Simulation summary

diamond cubic silicon (space group Fd-3m), at the r2SCAN geometry | DD-r2SCANH | calculated bandgap energy: 1.13 eV; vs experiment: band gap = 1.12 eV (diamond cubic, 300 K, absorptance spectroscopy with Tauc analysis)
Tl2Hg3S4 (space group C2/c) | HSEsol | calculated bandgap energy: 2.25 eV; vs experiment: optical gap = 2.05 eV (at an unstated temperature)
calcite-type GaBO3 (space group R-3c), on the r2SCAN structure | G0W0@r2SCAN, plus r2SCAN's shift by spin-orbit coupling | calculated bandgap energy: 7.27 eV
mercuric chloride (HgCl2) (space group Pnma), structure relaxed with r2SCAN+rVV10 | HSE (remark: it relaxed far from the starting structure) | calculated bandgap energy: 4.13 eV; vs experiment: band gap = 4.4 eV
CuFeSe2 (space group P-42m) | HSE | calculated bandgap energy: 1.53 eV
rock-salt CaSe (space group Fm-3m) | r2SCANh | calculated bandgap energy: 3.10 eV; vs experiment: band gap = 3.85 eV (NaCl type, single crystal, 2 K, indirect, X conduction band to Gamma valence band)
cubic vanadium nitride | BEEF-vdW | calculated bandgap energy: 0.00 eV; vs experiment: band gap = 0 eV (NaCl type, a metal, no gap)
monazite-type strontium selenate | r2SCAN+rVV10 | calculated bandgap energy: 4.66 eV
antifluorite potassium sulfide | SCAN | calculated bandgap energy: 2.76 eV
RbY(TeO3)2 (space group Pnma), at the r2SCAN geometry | G0W0@HSE06 | calculated bandgap energy: 5.68 eV
melilite-type Sr2CdGe2OS6 | HSE | calculated bandgap energy: 3.63 eV; vs experiment: band gap = 2.95 eV (optical)
Fe2MnGa (space group Fm-3m) | B3LYP | calculated bandgap energy: 0.00 eV
KV2O4(IO3)3 (space group Ima2), on the r2SCAN structure | HISS | calculated bandgap energy: 3.32 eV
RbSn2Br5 (space group I4/mcm), on the r2SCAN+rVV10 structure | DD-RSH-CAM with spin-orbit coupling | calculated bandgap energy: 3.66 eV; vs experiment: optical gap = 3.08 eV (powder, 295 K, diffuse reflectance)
Rb2In2(Te4O10)(TeO3)2 (space group P-1), at the r2SCAN geometry | mTASK | calculated bandgap energy: 4.36 eV
beta-germanium disulfide (space group P2_1/c) | HSEsol | calculated bandgap energy: 3.46 eV; vs experiment: GeS2 (phase not stated): band gap = 3.4 eV
rock-salt strontium telluride (space group Fm-3m) | vdW-DF-cx | calculated bandgap energy: 1.66 eV; vs experiment: smallest direct gap = 3.6 eV (optical spectroscopy)
CdCl2 (space group R-3m) | HSE06+D3 | calculated bandgap energy: 4.92 eV; vs experiment: band gap = 6.4 eV (single crystal, near-normal-incidence reflectance)
ScSI (space group Pmmn), on the r2SCAN+rVV10 structure | an optimally tuned hybrid with spin-orbit coupling | calculated bandgap energy: 3.48 eV
Li(H2SeO3)(HSeO3) (space group Pc), on the r2SCAN structure | an optimally tuned hybrid with spin-orbit coupling | calculated bandgap energy: 7.25 eV; vs experiment: optical gap = 4.9 eV (single crystal, 293 K, optical absorption edge)
Pb4(BO3)2(SO4) (space group P2_1/c), at the r2SCAN geometry | LC-ωPBE | calculated bandgap energy: 9.10 eV; vs experiment: band gap = 4.03 eV (monoclinic)
corundum-type Mg4Ta2O9 (space group P-3c1), at the r2SCAN geometry | QSGW with the vertex | calculated bandgap energy: 7.86 eV
Na2Zn3(SeO3)4 (space group C2/c) | r2SCAN0 | calculated bandgap energy: 6.29 eV
monoclinic CaSi2O5 | r2SCANh | calculated bandgap energy: 6.84 eV
delafossite silver indium oxide, at the r2SCAN geometry | r2SCAN with spin-orbit coupling | calculated bandgap energy: 0.72 eV; vs experiment: band gap = 1.92 eV (α, delafossite)
Ba3Tb2P4S16 (space group Pbcn), on the r2SCAN structure | an optimally tuned hybrid (remark: 4f levels left out) | calculated bandgap energy: 4.23 eV
hübnerite (manganese tungstate) | BEEF-vdW | calculated bandgap energy: 1.71 eV
magnesium antimonide (Mg3Sb2) (space group P-3m1), structure relaxed with r2SCAN+rVV10 | mBJ | calculated bandgap energy: 0.73 eV; vs experiment: band gap = 0.82 eV (0 K)
chalcopyrite lithium indium telluride, structure relaxed with r2SCAN+rVV10 | G0W0@r2SCAN | calculated bandgap energy: 2.74 eV; vs experiment: band gap = 1.46 eV (chalcopyrite)
pyrite-type OsS2 (space group Pa-3) | HSE | calculated bandgap energy: 1.03 eV; vs experiment: optical gap = 2.0 eV (298 K)
calcite-type vanadium borate | r2SCAN0 | calculated bandgap energy: 4.19 eV
Li2WO4 (space group R-3) | r2SCANh | calculated bandgap energy: 6.59 eV; vs experiment: optical gap = 4.1 eV (direct allowed Tauc fit, UV-Vis Kubelka-Munk Tauc plot)